Formula	Space group	Case	lab value	Functional	Remark	Result
LiAgIn4Se6I2	No. 1	-	-	PBEsol	-	m_e* 0.16 m_0
MoPd2	R-3m	-	-	BLYP	-	volume per atom 16.2 Å³ per atom
Rh2CoSn	No. 139	-	a = 4.14, c = 6.9 Å	PBEsol	-	a 3.995 Å; unit cell dimension c 7.137 Å; calculated density 11.18 g/cm^3; mean nearest-neighbour distance 2.679 Å; shortest interatomic contact 2.679 Å
CuAgAs2O4	No. 1	-	-	PBEsol	-	average electronic part of the relative permittivity 4.937; zero-frequency electronic refractive index (directional average) 2.222
CaTi2O4	Cmcm	Ta substituting for Ti, 1 in 12	-	HSE06	-	electronic density of states near the Fermi level (within about 0.4 eV) 0.104 states/eV per atom
Sr2SnO4	P42/ncm	K substituting for Sr, 1 in 8	undoped Sr2SnO4 (Cmce): optical gap 4.6 eV (roughly, at an unstated temperature, by optical absorption)	r2SCAN	-	calculated widest DOS gap near the Fermi level E_F 3.490 eV; calculated gap between the highest occupied and lowest unoccupied levels 0.000 eV
Bi3Te4	-	I_Te center (6-fold site) in a sheet, doped with 6.25% iodine	-	vdW-DF-C09	-	electronic density of states near the Fermi level (within about 0.4 eV) 0.494 states/eV per atom
La3ScO6	Amm2	(010) surface, 18.7 Å film	-	HSE12s+SOC	doubtful: it includes the strain energy of another functional's geometry	surface energy 1.53 J/m²
SnVPtS6	No. 8	-	-	PET-OMat-S (machine-learned potential)	doubtful: it includes the strain energy of another functional's geometry	mixing energy relative to SnPt2S6 and SnV2S6 in the C2/m structure 51.49 meV/atom
HfSn2Se6	-	sheet	-	r2SCAN	-	valence band maximum below the vacuum level 6.47 eV
BaPdIn	No. 189	-	-	PBEsol	-	elastic constant C33 78.96 GPa; elastic constant C44 31.21 GPa; isotropic Poisson ratio (VRH) 0.335; longitudinal wave speed c_L in a polycrystal 3.183 km/s; isotropic aggregate V_S 1.585 km/s; elastic Debye temperature θ_D 178.9 K
MgTaRu2	No. 225	Mg_Ta[0] center, periodic cell with 32 atoms	-	TASK	-	electronic density of states near the Fermi level (within about 0.4 eV) 0.675 states/eV per atom
Y2CSe	No. 194	V_C[0] center, periodic cell with 32 atoms	-	LDA	-	calculated gap between the highest occupied and lowest unoccupied levels 0.000 eV
Ca2Pd3Sb4	No. 139	V_Sb[0] center (next to 2 Pd), pure-element reservoirs, 36-atom supercell	-	r²SCAN+SOC	doubtful: it includes the strain energy of another functional's geometry	formation energy 0.99 eV
Hf2Ta2TeSe	No. 74	-	-	MACE-MPA-0 (machine-learned potential)	doubtful: it includes the strain energy of another functional's geometry	formation enthalpy -0.62 eV atom⁻¹
Nb2WMo8	No. 12	(100) face, 7.8 Å thick film	-	r²SCAN+SOC	doubtful: it includes the strain energy of another functional's geometry	surface energy 3.21 J/m²
MgRh3In2	No. 65	(010) face, 6.7 Å thick film	-	r2SCAN	-	mean nearest-neighbour distance 2.695 Å; extent of the slab's atomic coordinates along the surface normal 4.839 Å; shortest interatomic contact 2.639 Å
ZrTa2C	No. 65	(100) face, 4.8 Å thick film	-	PBEsol	-	electronic density of states near the Fermi level (within about 0.2 eV) 1.104 states/eV per atom
Cs2CdAsH	P21/m	-	-	PBEsol	-	m_e* 0.37 m_0
Zn2GeTe4	No. 121	(101) face, 16.0 Å thick film	-	HSEsol	-	calculated direct gap E_g,dir 1.733 eV
Ba2CuGa7	P4mm	neutral Ga vacancy (site 3 of 5), 30-atom cell	-	r2SCAN	-	electronic density of states near the Fermi level (within about 0.4 eV) 0.376 states/eV per atom
Sc3RhGa2	P4/mmm	neutral Sc-on-Rh antisite, 24-atom cell	-	SOGGA	-	electronic density of states near the Fermi level (within about 0.4 eV) 0.694 states/eV per atom
Nb3Si2	No. 127	Zn_Nb center (6-fold site), substituted fraction x = 1/18	-	r2SCAN	-	substitution energy E_sub 2.58 eV
MnCoPtGa	No. 216	(110) face, 8.4 Å thick film	-	PET-OMat-S (machine-learned potential)	-	surface energy 1.57 J/m²
Cs4RhO4	No. 12	(010) face, 9.9 Å thick film	-	AM05	doubtful: it includes the strain energy of another functional's geometry	surface energy 0.45 J/m²
HfTiZr6Pd4	I4mm	-	-	HISS	-	volume per atom 19.5 Å³ per atom
NbMoCo6	Pmm2	-	-	PBEsol	-	electronic density of states near the Fermi level (within about 0.4 eV) 1.123 states/eV per atom; spin polarization near the Fermi level -10.11 %; highest spin magnetic moment among all atomic sites 0.648 Bohr magnetons
TaCr2	Fd-3m	-	-	AM05	-	electronic density of states near the Fermi level (within about 0.4 eV) 1.040 states/eV per atom
Mg3ZnAl	No. 12	(110) face, 8.4 Å thick film	-	HSE06	doubtful: it includes the strain energy of another functional's geometry	surface energy 0.73 J/m²
In2Al	No. 70	-	-	N12	doubtful: it includes the strain energy of another functional's geometry	formation enthalpy 0.08 eV atom⁻¹
MnNi2Zn	Fm-3m	(110) surface, 6.0 Å film	-	PBEsol	-	surface energy 2.01 J/m²
HfTa5C6	No. 12	Ti_Ta center (site 3 of 3), substituted fraction x = 1/15	-	PBEsol	-	substitution energy E_sub -0.71 eV